Simulation summary

- Li2PdIn in F-43m: r2SCAN+rVV10 volume 16 Å³ per atom
- tin monoxide in Cmc21, no. 36, at 3 GPa: MACE-MPA-0+D3(BJ) (machine-learned potential) (remark: doubtful: it relaxed to a cell whose proportions differ from the given one's by over 8%) volume 17 Å³ per atom; vs measured: SnO (Cmc21) at ambient pressure: volume 19.88 Å³/atom (diffraction)
- Hf2VN3 in P21/m, spins ferromagnetic: DFT (PBEsol) volume 11 Å³ per atom
- Ni2PAs in Amm2, no. 38, Amm2 order with 61% unlike pairs: DFT (PBE) volume 14 Å³ per atom
- AlB2-type lutetium disilicide, +1.5% biaxial strain in the (0001) plane: r2SCAN meta-GGA volume 18 Å³ per atom; vs measured: unstrained LuSi2 (P6/mmm): volume 16.31 Å³/atom (diffraction)
- LaHg2 in P6/mmm, no. 191: DFT (PBE) volume 27 Å³ per atom; vs measured: volume 25.83 Å³/atom (diffraction)
- tantalum nitride in P63/mmc, no. 194, -4.5% biaxial strain in the (0001) plane: PET-OMat-S (machine-learned potential) volume 10 Å³ per atom; vs measured: unstrained TaN (P63/mmc): volume 9.89 Å³/atom (diffraction)
- LiCo3Fe3Ge4 in R3m, no. 160, +0.5% biaxial strain in the (11-20) plane: PET-OMat-S (machine-learned potential) volume 13 Å³ per atom
- elpasolite dipotassium sodium hexafluoroaluminate, -1.5% biaxial strain in the (111) plane: PET-MAD-S 1.6 (machine-learned potential) volume 13 Å³ per atom; vs measured: unstrained K2NaAlF6 (Fm-3m): volume 13.36 Å³/atom (diffraction)
- MgGeZnO3 in P3m1, no. 156: DFT (PBE) volume 14 Å³ per atom
- face-centered cubic palladium: r2SCAN meta-GGA volume 15 Å³ per atom; vs measured: volume 14.75 Å³/atom (diffraction)
- calcium titanate in Amm2, no. 38: MACE-MPA-0 (machine-learned potential) volume 12 Å³ per atom; vs measured: CaTiO3 (Pnma): volume 11.17 Å³/atom (298 K, diffraction)